First-principles data

alpha-Ge3N4 by PET-OMat-S (machine-learned potential) => volume per atom 12.8 Å³ per atom
R8 Si in R-3, +1% biaxial strain in (0001), no Poisson relaxation by DFT-PBEsol => strain energy per atom 2.390 meV/atom, average in-plane stress (tensile positive) 2.201 GPa
tetragonal BGaP2 in P-4m2 by PBEsol+D3(BJ) => computed direct gap E_g,dir 0.572 eV
HfSiC2 in P63mc by SevenNet-l3i5+D3(BJ) (machine-learned potential) (remark: without LO-TO splitting) => highest phonon wavenumber at q = 0 (without LO–TO splitting) 801 cm⁻¹
hexagonal Cl2P2RuW in P-6m2 by DFT (LDA) => near-Fermi-level density of states (DOS, window half-width ≈ 0.2 eV) 0.465 states/eV per atom
rhombohedral H6Na3O7Ta in R3, +2.4% biaxial strain in (0001), no Poisson relaxation by DFT-r2SCAN => computed direct gap E_g,dir 5.027 eV
trigonal S4SnTi in P-3m1, +2.4% biaxial strain in (0001), no Poisson relaxation by GW (G0W0 from PBE) => computed VBM–CBM gap 1.20 eV
Mo2Se3Te5V2, two-dimensional (2D) nanosheet by DFT-PBEsol => near-Fermi-level density of states (DOS, window half-width ≈ 0.2 eV) 0.499 states/eV per atom
monoclinic PtSe4W in P2/m, under 0.5 GPa by optB88-vdW => near-Fermi-level density of states (DOS, window half-width ≈ 0.2 eV) 0.544 states/eV per atom
orthorhombic CFe3 in Pnma, -2.4% (001) biaxial strain by DFT-PBEsol (remark: doubtful) => strain energy per atom 12.73 meV/atom
rhombohedral Ge7Si3 in R3m by Tersoff (force field) => elastic constant C44 51.14 GPa
monoclinic O6Si2Sn in C2, under 9 GPa by WC (remark: doubtful: it relaxed to a cell whose proportions differ from the given one's by over 8%) => directionally averaged hole effective mass (harmonic mean) 2.086 mₑ
Al2AsP in R3m by DFT-PBEsol => volume per atom 21.7 Å³ per atom
ω-B2W, -1.6% (10-10) biaxial strain by SCAN => near-Fermi-level density of states (DOS, window half-width ≈ 0.4 eV) 0.241 states/eV per atom
cubic MgO3Ta in Pm-3m by SevenNet-0 (machine-learned potential) (remark: without LO-TO splitting) => highest phonon wavenumber at q = 0 (without LO–TO splitting) 586 cm⁻¹
LuYAl2O6 in R32, -1% biaxial strain in the (0001) plane by PET-MAD-S 1.6+D3(BJ) (machine-learned potential) => volume per atom 9.7 Å³ per atom
orthorhombic MoReS2Te2 in Imm2, +2% (001) biaxial strain by DFT-PBEsol => near-Fermi-level density of states (DOS, window half-width ≈ 0.4 eV) 0.400 states/eV per atom, strain energy per atom 3.439 meV/atom, average in-plane stress (tensile positive) 1.105 GPa
tetragonal CdMg2Te4Zn in P-42m, -1% uniaxial strain parallel to [100] by CHGNet 0.3.0+D3(BJ) (machine-learned potential) => strain energy per atom 0.073 meV/atom, tension-positive uniaxial stress -0.075 GPa
tetragonal GeO4Si in I-4, +0.75% (001) biaxial strain by DFT-PBE => lowest optical phonon frequency at Γ (imaginary shown as negative) 142.6 cm⁻¹, average high-frequency dielectric constant 2.462, static refractive index n(0) averaged over directions 1.569, signed birefringence (n_ε − n_ω) 0.010
MgHfZr2 in Pmm2, at 2 GPa by DFT-PBEsol => longest Zr bond length in the first coordination shell 3.198 Å, relative volume variation -2.302 %
hexagonal MgO5Zn4 in P63mc by DFT-PBEsol => computed direct gap E_g,dir 0.999 eV [observed: Mg0.2Zn0.8O (wurtzite, P63mc): band gap 3.58 eV (film, 300 K, UV-Vis transmittance and reflectance)]
trigonal Bi2SbSe3 in P-3m1 by DFT-PBEsol => formation energy from the elements -0.16 eV per atom
Zr5S7Se3 in P3m1 by PBE+D3(BJ) => volume per atom 22.5 Å³ per atom
hexagonal HfMn5O6 in P-6 by PET-OMat-S (machine-learned potential) (remark: not the ground state) => K_0 122 GPa
monoclinic O6V2Zn in C2, under 5 GPa by DFT-PBEsol => computed VBM–CBM gap 2.02 eV [observed: O6V2Zn (C2): optical gap 2.09 eV (from a Tauc plot for an indirect gap, at an unstated temperature, by diffuse reflectance, on a powder)]
Cs2IBr in Fm-3m by DFT-PBEsol => lowest optical phonon frequency at Γ (imaginary shown as negative) 52.77 cm⁻¹, average high-frequency dielectric constant 3.317
tetragonal Cd8Cr4Sm in I4/mmm by DFT-PBE => lattice constant a 10.11 Å, c 5.281 Å
MnV2O6 in C2/m by DFT-PBE => volume per atom 13.7 Å³ per atom
tetragonal HfS8Si2Zr in I-4m2 by MACE-MPA-0 (machine-learned potential) => elastic constant C44 37.21 GPa, Poisson's ratio (Voigt–Reuss–Hill average) 0.326, longitudinal wave speed c_L in a polycrystal 5.412 km s⁻¹, polycrystalline transverse sound velocity 2.751 km s⁻¹, θ_D from elastic constants 330.5 K
γ-AlTi by DFT-r2SCAN => elastic constant C13 89.09 GPa, elastic constant C33 184.0 GPa, elastic constant C44 124.2 GPa, Poisson's ratio (Voigt–Reuss–Hill average) 0.237, longitudinal wave speed c_L in a polycrystal 7.624 km s⁻¹, polycrystalline transverse sound velocity 4.476 km s⁻¹ [observed: AlTi (γ, P4/mmm): Poisson's ratio 0.238]
orthorhombic tridymite (O2Si) in C2221, -0.8% uniaxial strain parallel to [100] by SevenNet-l3i5+D3(BJ) (machine-learned potential) => volume per atom 14.5 Å³ per atom [observed: unstrained O2Si (C2221): volume 15.08 Å³/atom (diffraction)]
Cd3PAs in P3m1, at 2 GPa by revPBE+D3(BJ) => near-Fermi-level density of states (DOS, window half-width ≈ 0.2 eV) 0.181 states/eV per atom